{"compound": "Ga5AlP4Sb2", "space_group": "Pmm2", "system": "Si_Sb defect, 1 in 8", "method": "HSE06", "remark": "doubtful: it includes the strain energy of another functional's geometry", "energy of substitution [eV]": 0.92}
{"compound": "LaPd6Bi", "space_group": "P4/mmm", "system": "V_La^{0} defect, 32-atom cell", "method": "r²SCAN", "average outward breathing displacement of the defect's nearest neighbours [Å]": -0.087, "maximum host-atom displacement Δr_max [Å]": 0.121}
{"compound": "RhAg2In", "space_group": "P4/mmm", "system": "V_Rh^{0} defect, 32-atom cell", "method": "mBEEF", "density of electronic states g(E) within roughly 0.4 eV on either side of the Fermi level [states/eV per atom]": 0.306}
{"compound": "LaOBr", "space_group": "P4/nmm", "method": "SevenNet-0 (machine-learned potential)", "remark": "doubtful: it relaxed to a cell whose proportions differ from the given one's by over 8%", "cell volume per atom [A^3/atom]": 23.4, "measured": "volume 21.31 Å³/atom (diffraction)"}
{"compound": "Y2ZrN3", "space_group": "P-3m1", "method": "PET-OMat-S (machine-learned potential)", "lowest optical-branch frequency at the BZ center (negative for an imaginary mode) [cm^-1]": 126.3}
{"compound": "Au4Cu3", "space_group": "I4/mmm", "system": "(100) surface, 5.8 Å film", "method": "optPBE-vdW", "work function Φ [eV]": 4.97}
{"compound": "Pd12SnBiAs2", "space_group": "P2/m", "method": "SCAN+rVV10", "density of electronic states g(E) within roughly 0.4 eV on either side of the Fermi level [states/eV per atom]": 0.536}
{"compound": "ScIn4AlN6", "space_group": "C2", "system": "neutral Sc-on-In antisite (site 4 of 4), 36-atom cell, from the pure elements", "method": "HSE06", "E_form [eV]": -3.69}
{"compound": "ordered Hf0.5Ti0.5Ir2Ga", "space_group": "Cmmm", "method": "PET-OMat-S (machine-learned potential)", "cell volume per atom [A^3/atom]": 15.3}
{"compound": "Sc2Te3", "space_group": "C2/c", "system": "(010) surface, 18.3 Å film", "method": "PBEsol", "remark": "doubtful: the gap is so narrow that the bands may be crossed or inverted", "computed minimum direct band gap [eV]": 0.095}
{"compound": "Zr3NiCu2Al3", "space_group": "P-62m", "system": "(10-10) surface, 16.9 Å film", "method": "BEEF-vdW", "work function Φ [eV]": 3.57}
{"compound": "Sc5Si2Sb", "space_group": "Fmmm", "method": "HSE06", "density of electronic states g(E) within roughly 0.4 eV on either side of the Fermi level [states/eV per atom]": 0.848}
{"compound": "Cd2ZnS3", "space_group": "Cm", "system": "P_S defect (site 5 of 6), 1 in 18", "method": "r²SCAN", "a [Å]": 15.07, "b-axis lattice constant [Å]": 4.036, "length of lattice vector c [Å]": 9.573, "⟨d⟩ from the doped site to its 4 NNs [Å]": 2.414, "volume change per atom [%]": 0.106}
{"compound": "ordered Mg0.5Cd0.25Zn0.25O", "space_group": "I-42m", "method": "r²SCAN", "a [Å]": 4.708, "length of lattice vector c [Å]": 9.238}
{"compound": "Na2SrThTe4", "space_group": "P2/m", "system": "Cl substituting for Te (next to 3 Na, 1 Sr and 2 Th), 1 in 16", "method": "r2SCAN+D3(BJ)-ATM", "total magnetic moment per cell [Bohr magnetons]": 1, "maximum local spin moment [Bohr magnetons]": 0.257}
{"compound": "Rb2NaMnH6", "space_group": "P-3m1", "system": "neutral Rb vacancy, 60-atom cell", "method": "r²SCAN", "total magnetic moment per cell [Bohr magnetons]": 13}